First-principles data

* CsHSO4 [P21]: r2SCAN meta-GGA atomic volume 16.4 Å³/atom; vs experiment: CsHSO4 (P21/c): volume 16.31 Å³/atom (diffraction)